Crystal & Space group & Case & measured & Functional & Remark & Result \\
\hline
corundum-type V2O3 & R-3c, #167 & - & C33 = 336 GPa (high-temperature metallic phase, 273 K), C44 = 80 GPa (high-temperature metallic phase, 273 K) & optB86b-vdW & - & elastic modulus C33 357 GPa; elastic modulus C44 137 GPa; elastic modulus C66 85.6 GPa \\
YCo3B2 & P6/mmm & - & - & PBE+D3 & - & magnetization M 0.00 μB per atom \\
spinel CoCr2O4 & Fd-3m & - & - & vdW-DF-cx & - & m_spin(Co) 2.19 μB; m_spin(Cr) 2.28 μB \\
intermetallic CeNi2Al3 & P6/mmm, #191 & - & - & r2SCAN meta-GGA & - & atomic volume 16.2 Å³/atom \\
La5Si3 & I4/mcm & - & volume = 28.05 Å³/atom (diffraction) & r2SCAN+rVV10 & - & atomic volume 27.9 Å³/atom \\
double perovskite Sr2YNbO6 & - & - & - & r2SCAN meta-GGA & - & a-axis lattice constant 5.807 Å; cell parameter along the b axis 5.886 Å; c 10.066 Å; lattice angle β 125.01 degrees \\
C14 HfMn2 & - & - & - & r2SCAN0 & - & m_spin(Hf) 0.55 μB; m_spin(Mn) 4.33 μB \\
tolbachite (CuCl2) & C2/m, #12 & - & volume = 21.92 Å³/atom (diffraction) & r2SCAN+D4 & - & atomic volume 21.6 Å³/atom \\
Ba3Er2P4S16 & Pbcn, #60 & r2SCAN-optimized structure & - & G0W0 from HSE06 & 4f levels left out & calculated band gap 4.37 eV \\
cubic Laves phase CeAl2 & - & - & - & r2SCAN meta-GGA & - & magnetization M 0.36 μB per atom \\
B1 RbCl & - & lattice parameters and atomic positions from r2SCAN+rVV10 & band gap = 8.3 eV & r2SCANh & - & calculated band gap 6.34 eV \\
matlockite-type BiOI & - & - & - & r2SCANh & - & formation energy per atom -1.02 eV/atom \\
L12 Fe3Pt & - & - & volume = 14.49 Å³/atom (diffraction) & MACE-MPA-0 (a learned potential that was trained on PBE), at its own relaxed structure and not DFT's & - & atomic volume 13.1 Å³/atom \\
zinc-blende InSb & F-43m & - & C44 = 30.2 GPa (cubic, single crystal, 298 K) & MS2 & - & elastic modulus C33 59.9 GPa; elastic modulus C44 27.3 GPa; elastic modulus C66 27.3 GPa \\
body-centered cubic Rb & - & - & volume = 88.23 Å³/atom (77 K, diffraction) & HSE06 hybrid DFT & - & atomic volume 94.0 Å³/atom \\
TlGaTe2 (thallium gallium telluride) & I4/mcm, #140 & - & a = 8.429, c = 6.865 Å (diffraction) & B3LYP & - & a-axis lattice constant 8.943 Å; c 7.062 Å \\
D019 YAl3 & P63/mmc, #194 & - & - & HSE06+D3 & - & atomic volume 18.6 Å³/atom \\
Y3Sc2Al3O12 (yttrium scandium aluminum oxide) & Ia-3d, #230 & - & - & DFT (PBEsol) & - & formation energy per atom -3.48 eV/atom \\
Ag3PO4 & P-43n, #218 & - & a = 6.01 Å (H2_1, diffraction) & BEEF-vdW & - & a-axis lattice constant 6.162 Å \\
cubic TlI & - & - & zone-centre TO phonon = 52 cm⁻¹ (CsCl type) & LAK & - & frequency of the q = 0 transverse optical mode 21.9 cm^-1 \\
TiRh3 & Pm-3m & - & - & optB88-vdW & - & formation energy per atom -0.65 eV/atom \\
HoPO4 & I41/amd & - & highest zone-centre phonon = 1057 cm⁻¹ (Raman) & B3LYP & without LO-TO splitting & highest optical phonon frequency at Γ 1049 cm^-1 \\
hydrophilite (CaCl2) & - & - & formation enthalpy = -795.4 kJ/mol (quoted from a thermochemical compilation) & HSE06 hybrid DFT & - & formation energy per atom -2.58 eV/atom \\
Bi2O2Se & I4/mmm & - & formation enthalpy = -0.9072 eV/atom (298 K, temperature dependence of measured decomposition pressure) & PBE0 & - & formation energy per atom -0.92 eV/atom \\